First-principles data

CsNb2O7Tl (P4/mmm), 8 GPa / PBEsol / unit cell dimension a: 3.786 Å / lattice constant c: 10.85 Å / calculated density: 6.779 g cm⁻³ / mean nearest-neighbor separation: 2.072 Å / minimum distance from Nb to its nearest neighbors: 1.769 Å / d_max from Nb to its first coordination shell: 1.944 Å
BaO2SSn (P4/mmm), 3 GPa / PBEsol / unit cell dimension a: 4.204 Å / lattice constant c: 4.904 Å / calculated density: 6.133 g cm⁻³ / mean nearest-neighbor separation: 2.346 Å / minimum distance from Sn to its nearest neighbors: 2.102 Å / d_max from Sn to its first coordination shell: 2.102 Å
Ca2O6PtTi (C2/m) / PBEsol / unit cell dimension a: 9.886 Å / lattice parameter b: 3.055 Å / lattice constant c: 7.348 Å / calculated density: 6.273 g cm⁻³ / mean nearest-neighbor separation: 2.047 Å / β (conventional cell): 90.93 deg
spinel CdIn2Se4, ε_[111] = +0.8%, uniaxial / PBE / unit cell dimension a: 11.59 Å / calculated density: 5.613 g cm⁻³ / mean nearest-neighbor separation: 2.726 Å / minimum distance from In to its nearest neighbors: 2.789 Å / d_max from In to its first coordination shell: 2.792 Å / average strain perpendicular to the loading direction: -0.197 % [observed: unstrained CdIn2Se4 (P-42m): density 5.54 g/cm³ (direct experimental density, not x-ray)]
Ba2O6PbZr (P4/mmm), (110) biaxial strain, ε = -1% / PBE / unit cell dimension a: 6.022 Å / lattice constant c: 4.245 Å / calculated density: 7.218 g cm⁻³ / mean nearest-neighbor separation: 2.276 Å / minimum distance from O to its nearest neighbors: 2.069 Å / d_max from O to its first coordination shell: 2.197 Å
Li2Mn3NbO8 (C2/m) / PBE / unit cell dimension a: 10.07 Å / lattice parameter b: 6.141 Å / lattice constant c: 6.148 Å / calculated density: 4.287 g cm⁻³ / mean nearest-neighbor separation: 1.927 Å / β (conventional cell): 125.5 deg
Ga6PAs2Sb3 (Pm), +1% uniaxial strain along [010] / PBEsol / unit cell dimension a: 7.142 Å / lattice parameter b: 4.187 Å / lattice constant c: 10.12 Å / calculated density: 5.291 g cm⁻³ / mean nearest-neighbor separation: 2.474 Å / minimum distance from P to its nearest neighbors: 2.349 Å
AlCu (R-3m), ε_[0001] = -1.2%, uniaxial / PBEsol / unit cell dimension a: 2.760 Å / lattice constant c: 12.07 Å / calculated density: 5.667 g cm⁻³ / mean nearest-neighbor separation: 2.566 Å / minimum distance from Al to its nearest neighbors: 2.566 Å / d_max from Al to its first coordination shell: 2.760 Å [observed: unstrained AlCu (body-centered orthorhombic): density 5.13 g/cm³]
ordered Ge0.5Si0.5O2 (I41md) / PBE / unit cell dimension a: 6.182 Å / lattice constant c: 5.618 Å / calculated density: 5.095 g cm⁻³ / mean nearest-neighbor separation: 1.805 Å
defect chalcopyrite Ga2HgSe4, (001) biaxial strain, ε = +1% / r2SCAN / unit cell dimension a: 5.869 Å / lattice constant c: 10.72 Å / calculated density: 5.898 g cm⁻³ / mean nearest-neighbor separation: 2.463 Å / minimum distance from Ga to its nearest neighbors: 2.426 Å / d_max from Ga to its first coordination shell: 2.426 Å [observed: unstrained Ga2HgSe4 (tetragonal, I-4): a = 5.72, c = 10.762 Å (ordered phase), density 6.185 g/cm³ (X-ray density)]
Mg2SSe5Zn4 (P3m1), (0001) biaxial strain, ε = +0.8% / PBE / unit cell dimension a: 4.104 Å / lattice constant c: 20.02 Å / calculated density: 4.192 g cm⁻³ / mean nearest-neighbor separation: 2.482 Å / minimum distance from Mg to its nearest neighbors: 2.547 Å / d_max from Mg to its first coordination shell: 2.604 Å
TaWC2 (R-3m), -4.5% biaxial strain in the (10-10) plane / PBE / unit cell dimension a: 3.197 Å / lattice constant c: 14.62 Å / calculated density: 15.67 g cm⁻³ / mean nearest-neighbor separation: 2.156 Å / minimum distance from W to its nearest neighbors: 2.151 Å / d_max from W to its first coordination shell: 2.206 Å
Ag4GaInLa2 (R-3m) / LDA / unit cell dimension a: 4.922 Å / lattice constant c: 24.17 Å / calculated density: 8.781 g cm⁻³ / mean nearest-neighbor separation: 2.994 Å
BrSSb (Pnma) / PBE+D3(BJ) / unit cell dimension a: 8.191 Å / lattice parameter b: 3.935 Å / lattice constant c: 9.728 Å / calculated density: 4.951 g cm⁻³ / mean nearest-neighbor separation: 2.659 Å / minimum distance from Sb to its nearest neighbors: 2.515 Å [observed: a = 8.178, b = 3.934, c = 9.7 Å (diffraction, on the paper's own axes), density 4.94 g/cm³ (298 K, X-ray)]
TiV2NbSi8 (Pmm2), +2% biaxial strain in the (001) plane / r2SCAN / unit cell dimension a: 3.532 Å / lattice parameter b: 3.627 Å / lattice constant c: 13.13 Å / calculated density: 4.616 g cm⁻³ / mean nearest-neighbor separation: 2.508 Å / minimum distance from Si to its nearest neighbors: 2.402 Å
Co2InSb (C2/m), (100) biaxial strain, ε = -3% / PBEsol / unit cell dimension a: 12.56 Å / lattice parameter b: 4.017 Å / lattice constant c: 4.951 Å / calculated density: 9.530 g cm⁻³ / mean nearest-neighbor separation: 2.495 Å / minimum distance from Sb to its nearest neighbors: 2.480 Å
Mo3SnS8 (P-6m2), -0.5% biaxial strain in the (0001) plane / r2SCAN+D3(BJ) / unit cell dimension a: 3.258 Å / lattice constant c: 24.53 Å / calculated density: 4.884 g cm⁻³ / mean nearest-neighbor separation: 2.442 Å / minimum distance from Sn to its nearest neighbors: 2.500 Å / d_max from Sn to its first coordination shell: 2.500 Å
CoGe2 (Cmce), (001) biaxial strain, ε = -0.5% / PBEsol / unit cell dimension a: 10.71 Å / lattice parameter b: 5.559 Å / lattice constant c: 5.609 Å / calculated density: 8.118 g cm⁻³ / mean nearest-neighbor separation: 2.435 Å / minimum distance from Co to its nearest neighbors: 2.431 Å [observed: unstrained CoGe2 (face-centered orthorhombic): density 7.5 g/cm³]
Mg2O3Zn (Immm), (001) biaxial strain, ε = +1.5% / PBEsol / unit cell dimension a: 3.041 Å / lattice parameter b: 4.292 Å / lattice constant c: 8.895 Å / calculated density: 4.633 g cm⁻³ / mean nearest-neighbor separation: 2.116 Å / minimum distance from Zn to its nearest neighbors: 2.146 Å
Mg7La (P4/mmm), +1% biaxial strain in the (001) plane / PBEsol / unit cell dimension a: 5.019 Å / lattice constant c: 7.877 Å / calculated density: 2.586 g cm⁻³ / mean nearest-neighbor separation: 3.145 Å / minimum distance from La to its nearest neighbors: 3.286 Å / d_max from La to its first coordination shell: 3.549 Å
WTi2VO8 (C2/m), -0.5% biaxial strain in the (010) plane / PBE / unit cell dimension a: 9.350 Å / lattice parameter b: 5.955 Å / lattice constant c: 4.675 Å / calculated density: 5.851 g cm⁻³ / mean nearest-neighbor separation: 1.956 Å / minimum distance from O to its nearest neighbors: 1.939 Å
AuPSSe (R3m), at 3 GPa / PBEsol / unit cell dimension a: 3.518 Å / lattice constant c: 22.32 Å / calculated density: 7.059 g cm⁻³ / mean nearest-neighbor separation: 2.334 Å / mean distance d_avg of the 6 nearest atoms from the P site: 2.463 Å
SeO2 (Pmc21) / PBE+D3(BJ) / unit cell dimension a: 5.154 Å / lattice parameter b: 4.551 Å / lattice constant c: 7.529 Å / calculated density: 4.174 g cm⁻³ / mean nearest-neighbor separation: 1.709 Å [observed: SeO2 (downeyite, P42/mbc): density 4.15 g/cm³]
cubic antiperovskite Ca3OSn / PBE / unit cell dimension a: 4.842 Å / calculated density: 3.729 g cm⁻³ / mean nearest-neighbor separation: 2.622 Å [observed: a = 4.83 Å (cubic antiperovskite)]
BiS3Sb (Immm), 2 GPa / r2SCAN+D3(BJ) / unit cell dimension a: 4.349 Å / lattice parameter b: 5.117 Å / lattice constant c: 21.06 Å / calculated density: 6.052 g cm⁻³ / mean nearest-neighbor separation: 2.637 Å / minimum distance from S to its nearest neighbors: 2.558 Å
SnGeSi (Imm2) / r2SCAN / unit cell dimension a: 4.130 Å / lattice parameter b: 4.165 Å / lattice constant c: 17.81 Å / calculated density: 4.757 g cm⁻³ / mean nearest-neighbor separation: 2.500 Å / minimum distance from Ge to its nearest neighbors: 2.468 Å
NbO2 (I41/amd) / r2SCAN / unit cell dimension a: 4.014 Å / lattice constant c: 8.800 Å / calculated density: 5.851 g cm⁻³ / mean nearest-neighbor separation: 2.008 Å [observed: NbO2 (I41/a): density 5.9 g/cm³ (single crystal, 293 K)]
Hf2Ta (P-3m1) / PBE / unit cell dimension a: 3.104 Å / lattice constant c: 15.20 Å / calculated density: 14.09 g cm⁻³ / mean nearest-neighbor separation: 3.059 Å
Fe2NiPt (Pmm2), (010) biaxial strain, ε = -0.5% / PBEsol / unit cell dimension a: 2.592 Å / lattice parameter b: 4.190 Å / lattice constant c: 4.456 Å / calculated density: 12.54 g cm⁻³ / mean nearest-neighbor separation: 2.525 Å / minimum distance from Fe to its nearest neighbors: 2.496 Å
Ba2CaO6Te (Fm-3m), 3 GPa / PBEsol / unit cell dimension a: 8.301 Å / calculated density: 6.251 g cm⁻³ / mean nearest-neighbor separation: 2.158 Å [observed: Ba2CaO6Te (cubic double perovskite (elpasolite type), Fm-3m) at ambient pressure: a = 8.354 Å (single crystal, 293 K, single-crystal X-ray diffraction); Ba2CaO6Te (perovskite-type, Fm-3m) at ambient pressure: density 6.04 g/cm³ (X-ray density)]
Ni3PdSi4 (Pm), (001) biaxial strain, ε = +1.5% / PBEsol / unit cell dimension a: 5.327 Å / lattice parameter b: 3.401 Å / lattice constant c: 5.617 Å / calculated density: 6.444 g cm⁻³ / mean nearest-neighbor separation: 2.306 Å / minimum distance from Ni to its nearest neighbors: 2.247 Å
CdSiO3 (C2/m), -1.5% biaxial strain in the (100) plane / PBE / unit cell dimension a: 14.26 Å / lattice parameter b: 2.950 Å / lattice constant c: 5.978 Å / calculated density: 4.998 g cm⁻³ / mean nearest-neighbor separation: 1.750 Å / minimum distance from Cd to its nearest neighbors: 2.181 Å [observed: unstrained CdSiO3 (rhombic): density 4.93 g/cm³]